How well do first-principles methods describe ε-GaSe?

C33
- calculated, PET-MAD-S 1.6+D3(BJ) (machine-learned potential): 36.68 GPa
- calculated, PET-OMAD-S+D3(BJ) (machine-learned potential): 54.9 GPa
- calculated, LDA: 29.48 GPa
- calculated, r²SCAN+rVV10: 32.3 GPa
- calculated, PBE+D3(BJ): 34.48 GPa
- calculated, r²SCAN+rVV10 and r²SCAN: 32 GPa
- experiment: 34 GPa (295 K, ultrasound)
- experiment: 35.7 GPa (ε, single crystal, Brillouin scattering)
- experiment: 35.1 GPa (Brillouin scattering by Chiang et al.)

Static dielectric constant
- calculated, r²SCAN and r²SCAN+rVV10: 8.97
- calculated, r²SCAN+rVV10: 9
- experiment: 9.8 (in the basal plane, infrared channel spectra)
- experiment: 9.54 (ε, in the basal plane, infrared reflectivity)

C13
- calculated, PET-MAD-S 1.6+D3(BJ) (machine-learned potential): 10.36 GPa
- calculated, LDA: 12.16 GPa
- calculated, PET-OMAD-S+D3(BJ) (machine-learned potential): 14.95 GPa
- calculated, PBE+D3(BJ): 11.31 GPa
- calculated, r²SCAN+rVV10 and r²SCAN: 10.3 GPa
- calculated, r²SCAN+rVV10: 10.3 GPa
- experiment: 12.6 GPa (Brillouin scattering)
- experiment: 12.2 GPa (ε, single crystal, Brillouin scattering)
- experiment: 12 GPa (295 K, ultrasound)